Crystal; Space group; System; experimental value; Theory; Remark; Result
TiNi2Cu (110); P4/mmm, #123; 6.4 Å film; -; HSE12; -; electronic density of states near the Fermi level (within about 0.2 eV) 0.327 states/eV per atom
SrZn2In; R3m; (11-20) surface, 6.6 Å film; -; r²SCAN+SOC; doubtful; electronic density of states near the Fermi level (within about 0.2 eV) 0.501 states/eV per atom
FeAuZn; P4/nmm, #129; -; -; r²SCAN; -; "electronic density of states near the Fermi level (within about 0.2 eV) 0.453 states/eV per atom; spin polarisation in the vicinity of the Fermi level -38.02 %; maximum site-projected spin moment 2.832 Bohr magnetons"
rock-salt YSb; Fm-3m; -; -; HSE; -; electronic density of states near the Fermi level (within about 0.2 eV) 0.091 states/eV per atom
ScIrCoSn (110); F-43m, #216; 4.4 Å film; -; GGA-PBEsol; doubtful; electronic density of states near the Fermi level (within about 0.2 eV) 0.492 states/eV per atom
Ta5RhPt4 (110); P4/mmm, #123; 7.9 Å film; -; HSE; -; electronic density of states near the Fermi level (within about 0.2 eV) 0.835 states/eV per atom
NbMnRuIr (110); F-43m, #216; 4.4 Å film; -; TM; -; "electronic density of states near the Fermi level (within about 0.2 eV) 0.980 states/eV per atom; spin polarisation in the vicinity of the Fermi level 16.79 %; maximum site-projected spin moment 3.634 Bohr magnetons"
RbFeS2; C2/c, #15; -; ordered moment 1.8 μB (powder, for Fe, neutron diffraction); GGA-PBEsol; -; "electronic density of states near the Fermi level (within about 0.2 eV) 0.723 states/eV per atom; spin polarisation in the vicinity of the Fermi level -65.79 %; maximum site-projected spin moment 0.692 Bohr magnetons"
HfPTe (010); Immm, #71; 11.1 Å film; -; GGA-PBEsol; -; electronic density of states near the Fermi level (within about 0.2 eV) 0.087 states/eV per atom
Sc3Ru2Co; P4/mmm; (101) surface, 11.9 Å film; -; GGA-PBEsol; -; electronic density of states near the Fermi level (within about 0.2 eV) 0.964 states/eV per atom
Ti2Pt; -; thin (100)-oriented layer, about 8 Å thick, with Cu for the outermost Pt; -; r²SCAN; -; electronic density of states near the Fermi level (within about 0.2 eV) 1.168 states/eV per atom
Fe5Pd7 (100); C2/m, #12; 6.6 Å film; -; GGA-PBEsol; -; "electronic density of states near the Fermi level (within about 0.2 eV) 0.972 states/eV per atom; spin polarisation in the vicinity of the Fermi level -55.95 %; maximum site-projected spin moment 3.204 Bohr magnetons"
Sc5HfZn6; Cmmm; (010) surface, 20.9 Å film; -; r²SCAN+SOC; -; electronic density of states near the Fermi level (within about 0.2 eV) 0.937 states/eV per atom
V2Fe3Al; -; thin (101)-oriented layer, about 11 Å thick ({310} on the underlying cubic axes), with Co for the outermost Fe; -; r²SCAN; doubtful; "electronic density of states near the Fermi level (within about 0.2 eV) 0.647 states/eV per atom; spin polarisation in the vicinity of the Fermi level 18.72 %; maximum site-projected spin moment 2.692 Bohr magnetons"
LaY4Al5 (101); P4/mmm, #123; 10.6 Å film; -; GGA-PBEsol; -; electronic density of states near the Fermi level (within about 0.2 eV) 0.802 states/eV per atom
Fe2Pt (001); I4_1/amd, #141; 22.6 Å film; -; EV93; -; "electronic density of states near the Fermi level (within about 0.2 eV) 0.823 states/eV per atom; spin polarisation in the vicinity of the Fermi level -67.73 %; maximum site-projected spin moment 2.991 Bohr magnetons"